Simulation summary

crystal & space group & case & measured & functional & remark & result \\
\hline
MgSeTe$_3$Zn$_3$ & R3m & - & - & r2SCAN & - & lattice constant a 4.301 Å; lattice constant c 42.04 Å \\
BiCaCu(010) surface & Pnma & 11.5 Å film & - & PBEsol+D3(BJ) & doubtful: it includes the strain energy of another functional's geometry & surface energy 1.33 J/m² \\
Pb$_8$S$_5$SeSn$_2$Te$_4$ & Amm2 & - & - & r2SCAN & - & formation energy -0.49 eV per atom \\
Zr3CoAl3Sn2 & P-62m & (10-10) surface, 6.0 Å film & - & PBEsol & - & work function 3.69 eV \\
Pb$_3$SeSn$_2$Te$_4$(110) surface & I4/mmm & 6.3 Å film & - & HISS & - & theoretical band gap 1.11 eV \\
CGe$_{10}$Si & Cm & neutral interstitial Ge, 36-atom cell & - & PBEsol & doubtful: the average over energy may be far from the value at the Fermi level itself, and can even change the other way & density of states within about 0.4 eV of the Fermi level 0.108 states/eV per atom \\
V6W5Mo & C2/m & - & - & r2SCAN & - & density of states within about 0.4 eV of the Fermi level 0.877 states/eV per atom \\
C$_4$CrTi$_3$ & R$\bar{3}$m & substitutional Ta impurity at the Ti site (site 2 of 2), 1 in 12 & - & r2SCAN & doubtful & substitution energy 0.15 eV \\
Al$_5$Co$_2$Ni$_2$Pt & P4mm & neutral Al-on-Ni antisite (site 1 of 2), 40-atom cell & - & r2SCAN+rVV10 & - & density of states within about 0.4 eV of the Fermi level 0.429 states/eV per atom \\
monoclinic CoO$_6$Sr$_2$W & - & - & ordered moment 2.35 μB (powder, for Co, 4 K, neutron diffraction) & WC & - & largest spin moment on one atom 2.549 μB \\
Ca2LaNbO6 & Pc & Cl substituting for O (site 6 of 6), 1 in 24 & - & r2SCAN+rVV10 & - & net spin moment of the cell 1 μB; largest spin moment on one atom 0.447 μB \\
Hf$_4$S$_8$Se$_2$V & Cm & - & - & rVV10 & - & volume 22.5 Å³ per atom \\
Ga$_2$In$_3$P$_4$Sb & Cm & - & - & PBEsol & - & electron effective mass 0.04 electron masses \\
Ga$_3$RhSc$_3$Si$_2$ & P$\bar{6}$2m & - & - & HSE12 & - & theoretical band gap 0.00 eV \\
Si$_7$Ti$_{10}$ & P$\bar{3}$1m & neutral vacancy on the Ti sublattice (site 2 of 3), 34-atom cell & - & r2SCAN & - & density of states within about 0.4 eV of the Fermi level 0.698 states/eV per atom \\
CoCu$_3$Pt$_3$(11$\bar{2}$0) surface & R3m & 5.3 Å film & - & PBEsol & - & density of states within about 0.2 eV of the Fermi level 1.122 states/eV per atom; spin polarisation near the Fermi level -22.63 %; largest spin moment on one atom 1.868 μB \\
B$_4$WY & Pbam & substitutional Hf impurity at the Y site, 1 in 8 & - & r2SCAN & - & lattice constant a 6.005 Å; lattice constant b 11.62 Å; lattice constant c 3.608 Å; mean distance from the doped site to its 18 nearest neighbours 2.810 Å; change in volume per atom -1.029 % \\
IrPt$_7$ & Fm$\bar{3}$m & neutral Pt-on-Ir antisite, 32-atom cell & - & r2SCAN & - & mean outward shift of the defect site's first shell of neighbours 0.022 Å; largest shift of a host atom 0.022 Å \\
Te$_3$Y$_2$(010) surface & Fddd & 12.1 Å film & - & r2SCAN & - & ionization energy 5.25 eV \\
Au$_3$Ca$_2$Sr(101) surface & P4/mmm & 6.9 Å film & - & HSE06 & - & theoretical band gap 0.00 eV \\
Bi$_2$Sr$_3$ & R$\bar{3}$c & neutral Xe at an interstitial site, 30-atom cell, Bi-rich & - & MACE-MPA-0 (machine-learned potential) & - & formation energy -0.41 eV \\
Nb$_4$Ru$_5$Zn(101) surface & P4/mmm & 12.3 Å film & - & LDA & doubtful: it includes the strain energy of another functional's geometry & surface energy 3.08 J/m² \\
Pt4Pd3Sb & C2/m & Ge substituting for Sb, 1 in 4 & - & PBEsol & doubtful: the average over energy may be far from the value at the Fermi level itself, and can even change the other way & density of states within about 0.4 eV of the Fermi level 0.982 states/eV per atom \\
Ru2PO5 & I41/amd & - & - & r2SCAN & - & formation energy -1.47 eV per atom \\
AuKRbSb & Amm2 & substitutional Si impurity at the Sb site (10-fold site), 1 in 8 & - & r2SCAN+D3(BJ) & - & net spin moment of the cell 1 μB; largest spin moment on one atom 0.206 μB \\
MgO$_4$SnZn & Imma & neutral Mg-on-Sn antisite, 28-atom cell & - & r2SCAN & - & net spin moment of the cell 2 μB; largest spin moment on one atom 0.284 μB \\
As$_2$B$_2$GaSb & Imm2 & - & - & r2SCAN+SOC & - & density of states within about 0.2 eV of the Fermi level 0.064 states/eV per atom \\
NaGeSb & P63mc & - & - & PET-OMat-S (machine-learned potential) & - & shear modulus (Hill average) 15.12 GPa; Young's modulus (Hill average) 38.38 GPa; elastic constant C11 62.19 GPa; elastic constant C12 16.55 GPa; elastic constant C13 14.47 GPa; elastic constant C33 40.04 GPa \\
TiSiGe & P2/c & (001) surface, 8.4 Å film & - & r2SCAN+rVV10 & - & density of states within about 0.2 eV of the Fermi level 0.612 states/eV per atom \\
O$_4$WY(010) surface & Cmmm & 3.4 Å film & - & PBEsol & - & surface energy 1.01 J/m² \\
TiNbMnRu & F-43m & - & - & PET-OMat-S (machine-learned potential) & - & formation energy -0.38 eV per atom \\
HfSe$_3$ & P2$_1$/m & substitutional Co impurity at the Se site (site 1 of 3), 1 in 24 & - & rVV10 & doubtful: the moment doesn't fit the electron count, so bands are partly filled on this k-mesh & density of states within about 0.4 eV of the Fermi level 0.173 states/eV per atom; spin polarisation near the Fermi level -12.80 %; net spin moment of the cell 1.964 μB; largest spin moment on one atom 1.671 μB \\